Compound & Symmetry & Method & Remark & Volume per atom [Å³/atom] & measured \\
\hline
PtMn & R-3m & r2SCAN & not the ground state & 15.1 & PtMn (P4/mmm): volume = 14.66 Å³/atom (diffraction) \\